{"compound": "SiGe", "space_group": "#8", "system": "biaxial ε_∥ = +1.6%, (010) plane", "method": "GW (G0W0@PBEsol)", "theoretical E_g^dir [eV]": 1.541}
{"compound": "LiMnO2", "space_group": "P-1", "system": "-1.5% biaxial strain in the (001) plane", "method": "PBE", "atomic volume [Å^3/atom]": 9.2, "measured": "unstrained LiMnO2 (Pmmn): volume = 9.26 Å³/atom (diffraction)"}